Computed values

r2SCAN+U gives BaFeO3 in R3m an energy of formation of -2.2 eV per atom.
r²SCAN gives orthorhombic Cs2Pt3As4 in Fmmm an energy of formation of -0.4 eV per atom.
HSE06 predicts that monoclinic ZrSe2S in P21/m has a volume of 24 Å³ per atom.
r²SCAN predicts that Gd2LuNi3Pb3 in Amm2 has a net moment of 1.6 μB per atom.
r²SCAN predicts that rhombohedral Mn2ScTaO6 in R3 has a density of 6.22 g/cm³, an energy above competing phases of 6 meV/atom and a cohesive energy of 6.39 eV/atom.
r²SCAN gives GdCuSi in P63/mmc a density of 7.21 g/cm³, an energy above competing phases of -55 meV/atom, a cohesive energy of 4.88 eV/atom and a states at Fermi level of 0.46 per eV per atom.
PBE gives tetragonal GdB2C2 in P4/mbm a density of 6.39 g/cm³, an energy above competing phases of -45 meV/atom, a cohesive energy of 6.83 eV/atom and a states at Fermi level of 0.21 per eV per atom.
HSE06 gives tetragonal Cs3MnBr5 in I4/mcm a calculated band gap of 5.1 eV.
r²SCAN predicts that rhombohedral LaCo2 in R3m has a volume of 17 Å³ per atom.
r²SCAN gives monoclinic Rb2Cu3AlF12 in C2 a volume of 14 Å³ per atom.
r²SCAN predicts that rhombohedral NaZn4Bi3 in R-3m has a shear modulus of 10 GPa and a Young's modulus of 27 GPa.
HSE06 gives orthorhombic ruthenium triiodide in Pmmn a calculated least direct gap of 1.05 eV.
PBE gives hexagonal KAgTe in P63/mmc a calculated band gap of 0.4 eV.
r²SCAN gives orthorhombic YNi3B in Imma a calculated band gap of 0.0 eV.
r²SCAN gives Mg3WN4 in P2/c a density of 6.40 g/cm³, an energy above competing phases of 83 meV/atom and a cohesive energy of 5.02 eV/atom.
r²SCAN gives monoclinic Rb3AcF6 in P21/c a density of 4.31 g/cm³, an energy above competing phases of 71 meV/atom and a cohesive energy of 4.60 eV/atom.
HSE06 predicts that rhombohedral RbLiY2Se4 in R-3m has a calculated band gap of 2.6 eV.
HSE06 gives monoclinic In2Ta3Cl9 in C2/m a calculated least direct gap of 1.82 eV.
r²SCAN predicts that tetragonal Ta4FeP in I422 has a largest atomic moment of 1.65 μB, a magnetisation of 0.00 T, a size of the spin polarisation at Fermi level of 0.0 % and a lead of parallel spins over the best other order of -62 meV per magnetic atom.
r2SCAN+U gives monoclinic KCo2F6 in Cm a volume of 14 Å³ per atom.
PBEsol predicts that orthorhombic EuRh2Sb in Cmcm has an energy to lift an f electron into the empty bands, in the Hubbard-I limit of 6.4 eV.
r2SCAN+U gives FePaO4 in I41md a bulk modulus of 163 GPa.
r²SCAN predicts that hexagonal CaPdIn in P-62m has a density of 6.42 g/cm³, an energy above competing phases of 23 meV/atom, a cohesive energy of 3.61 eV/atom and a states at Fermi level of 0.59 per eV per atom.
r²SCAN predicts that Ag2Se in Fd-3m has a volume of 61 Å³ per atom. In experiments on Ag2Se (P212121), the volume is 19.80 Å³/atom (diffraction).